SiO<sub>2</sub> (C2, No. 5), -1.5% [100] uniaxial strain by PBE0 => computed direct gap E<sub>g</sub>,dir 8.355 eV; vs experiment: unstrained SiO2 (P42/mnm): optical gap = 8.75 eV (single crystal, 290 K, optical absorption threshold)
AgInAu<sub>2</sub> (Pmm2, No. 25) by DFT-PBEsol => density of states within about 0.2 eV of the Fermi energy 0.332 states/eV per atom, mean Fermi velocity ⟨v<sub>F</sub>⟩ 9.996 10⁵ m/s